r2SCAN run on EuAg4Sb2 (R-3m) finished: net magnetization = 0.99 μ_B/atom; vs measured: saturation moment per atom 0.9857 μB (trigonal CaCu4P2-type, single crystal, in a saturating field, 2 K, VSM magnetisation)
r2SCAN run on GdB4 (P4/mbm) finished: net magnetization = 0.00 μ_B/atom